DFT results

According to DFT (PBEsol), CdZnSeTe (R3m) has a volume per atom of 28.1 Å³/atom.
At the GFN1-xTB (tight binding) level, Al4GaAs5 (I-4) shows a volume per atom of 22.1 Å³/atom.
According to hybrid DFT (HSE06), orthorhombic Pb$_2$Si$_2$CGe$_3$ (Cmm2) (at the lattice parameters of Sn$_2$Si$_2$CGe$_3$) has a calculated band gap of 0.00 eV.
At the PET-OMAD-S (machine-learned potential) level, hexagonal TiCuPd (P6/mmm) shows a bulk modulus of 155 GPa.
According to MACE-MPA-0 (machine-learned potential), tetragonal MnCo$_5$Sb (P4/mmm) has an E$_f$ of 0.13 eV per atom.
According to MN12-SX, rhombohedral gallium(II) sulfide (GaS) (R-3m) ((10-10) biaxial strain, ε = -2%) has a calculated band gap of 2.46 eV. In the lab, GaS (3-layer polytype, R-3m) shows a band gap of 2.55 eV (film, room-temperature photoluminescence).
At the PET-OMAD-S (machine-learned potential) level, cubic W$_3$Pt (Pm-3n) ((001) biaxial strain, ε$_∥$ = +2%, ε$_⊥$ = 0) shows a strain energy per atom of 26.56 meV atom⁻¹ and a direction-averaged in-plane stress σ$_{ip}$ (positive for tension) of 13.06 GPa.
According to DFT (PBEsol), SiO2 (P1) (+2% uniaxial strain along [100]) (remark: doubtful: it relaxed to a cell whose proportions differ from the given one's by over 8%) has a direction-averaged hole mass m$_h$ (harmonic mean) of 4.563 m_e, a strain energy per atom of 2.214 meV atom⁻¹ and a uniaxial stress (tension positive) of 2.153 GPa.